SrHfF6 (P21/c): calculated and measured properties

Volume: calculated: DFT (r2SCAN) 16.01 Å³/atom | expt.: 15.94 Å³/atom (293 K, diffraction)